intermetallic MoCo [P4/mmm, No. 123], -1% (001) biaxial strain by LDA → volume per atom 12.1 Å³ per atom
Ni2SiO4 [Fd-3m], +3% biaxial strain in the (111) plane by r²SCAN0 → highest spin magnetic moment among all atomic sites 1.764 μB; vs measured: unstrained Ni2SiO4 (Pnma): ordered moment = 2.08 μB (for Ni, 2 K, neutron powder diffraction)
Zn4HgTe3S2 [P1, No. 1] by Stillinger-Weber (force field) → bulk modulus B 73 GPa
BeCdSn2Sb3As [Cm] by r2SCAN → ρ 5.596 g/cm^3, average distance from each atom to its closest neighbor 2.489 Å, cell parameter a 8.834 Å, b-axis length 8.832 Å, lattice constant c 7.482 Å, lattice parameter β (conventional cell) 125.7 deg
Ga4PAsSb2 [R3m, No. 160], at 4.5 GPa by optB88-vdW → DOS within ~0.2 eV of E_F 0.030 states/eV per atom
manganese silicide MnSi2 [P6422, No. 181] by HISS (remark: doubtful; without LO-TO splitting) → highest Γ-point phonon frequency 343 cm^-1
ScHgOSe [C2/m, No. 12] by r2SCAN → polycrystalline shear wave velocity 1.740 km s⁻¹, Debye characteristic temperature from elastic data 215.4 K
hafnium niobium nitride HfNbN2 [Pmma, No. 51] by HSE06 → min. optical phonon freq. at Γ (imag. as negative) 132.8 cm^-1
intermetallic BaLaPt4 [F-43m, No. 216], in the unit cell of CaLaPt4 by WC → DOS within ~0.2 eV of E_F 0.634 states/eV per atom
TiPt2S2Se4 [P3m1] by r²SCAN+D3(BJ) → volume per atom 21.0 Å³ per atom
beryllium gallium aluminum telluride BeGaAlTe4 [I-4, No. 82], +0.8% (001) biaxial strain by HISS+SOC → computed smallest direct gap 2.366 eV, strain energy 0.793 meV atom⁻¹, average in-plane stress (tensile positive) 0.549 GPa
SrInGaSnO6 [R3] by MACE-MPA-0 (machine-learned potential) → polycrystalline shear modulus in the Voigt-Reuss-Hill approximation 48.39 GPa, E_Hill 128.6 GPa, stiffness matrix element C11 228.8 GPa, stiffness matrix element C12 116.7 GPa, stiffness matrix element C13 67.05 GPa, stiffness matrix element C33 186.3 GPa